At the vdW-DF-C09 level, KAs4O6I (P6/mmm) shows a computed direct gap E_g,dir of 2.771 eV.
According to LC-ωPBE, monoclinic ordered Cs0.25Rb0.25K0.5CdAs (C2/m, #12) has a computed direct gap E_g,dir of 5.295 eV.
According to LDA, half-Heusler ZrPdSn (+2% biaxial strain in the (111) plane, other dimensions held) has a computed direct gap E_g,dir of 0.936 eV.
According to PBEsol0+SOC, tetragonal ordered In0.8Ga0.2As (I-4, #82) has a computed direct gap E_g,dir of 1.059 eV. In the lab, In0.8Ga0.2As (alloy, zinc blende, F-43m) shows a band gap of 0.55 eV (film, 77 K, photoluminescence).